How well do first-principles methods describe LuSF (R-3m)?

Volume
- experiment: 18.72 Å³/atom (diffraction)
- calculated, PET-OMat-S (machine-learned potential): 18.38 Å³/atom
- calculated, GGA-PBE: 18.74 Å³/atom
- calculated, r²SCAN: 18.3 Å³/atom
- calculated, r²SCAN+D3(BJ)-ATM: 18.13 Å³/atom
- calculated, SevenNet-l3i5 (machine-learned potential): 18.38 Å³/atom
- calculated, GGA-PBEsol: 17.93 Å³/atom
- calculated, HSE: 18.55 Å³/atom
- calculated, WC: 18 Å³/atom

Lattice constant a
- experiment: 3.975 Å (diffraction)
- calculated, HSE: 3.932 Å
- calculated, r²SCAN: 3.913 Å
- calculated, GGA-PBEsol: 3.89 Å

Lattice constant c
- experiment: 24.629 Å (diffraction)
- calculated, HSE: 24.94 Å
- calculated, GGA-PBEsol: 24.7 Å
- calculated, r²SCAN: 24.84 Å